Calculated properties

* SbInSe2Te (R3m): PBE0 (remark: doubtful: the step to a band edge, which was taken from another method's bands, may not hold here) calculated direct gap Eg,dir 0.979 eV
* ordered SnS0.5Se1.5 (Pm): GW (G0W0@LDA) calculated direct gap Eg,dir 1.065 eV
* Ag5CuSn2 (Pm), +0.8% biaxial strain in the (001) plane: PBEsol mean atomic volume 17.6 Å3/atom
* cubic barium tin oxide (Pm-3m): PET-OMat-S (machine-learned potential) mean atomic volume 14.7 Å3/atom; vs experiment: volume 13.87 Å³/atom (diffraction)
* 8H-silicon carbide, +1% biaxial strain in the (0001) plane: PBEsol mean atomic volume 10.5 Å3/atom; vs experiment: unstrained SiC (8-layer polytype, P63mc): volume 10.34 Å³/atom (diffraction)
* YLuO3 (P-3m1): PBEsol hole conductivity effective mass (directional harmonic mean) 0.869 m0
* Bi2Al2As3Br3, sheet: optB86b-vdW (remark: doubtful) IP 5.34 eV
* tetragonal bismuth oxide iodide: r2SCAN+rVV10 (remark: doubtful) hole conductivity effective mass (directional harmonic mean) 0.629 m0